| crystal | symmetry | measured | functional | result |
|---|---|---|---|---|
| SbSiTe3 | R-3 | band gap 0.6 eV (powder, optical absorption edge) | HSE06 | theoretical band gap 0.9 eV |
| Cu2OF2 | Fddd | - | r²SCAN | theoretical smallest direct band-gap energy E_g,dir 1.47 eV |